Calculated properties

- 1T-niobium(IV) telluride (P-3m1, #164): rev-vdW-DF2 volume per atom 27 Å3/atom [expt.: NbTe2 (C2/m): volume 26.20 Å³/atom (diffraction)]